Task: estimate the DFT (r2SCAN) result for MgGeN2 (magnesium germanium nitride) (P3m1, no. 156).
Answer: calculated lowest direct bandgap 0.598 eV
In experiments on MgGeN2 (Pna21), the band gap is 4.28 eV (film, optical transmittance).

Task: estimate the DFT (LDA) result for Rh (elemental rhodium) (Fm-3m, no. 225).
Answer: cell volume per atom 13.3 A^3/atom
Measurements on it find a volume of 13.75 Å³/atom (diffraction).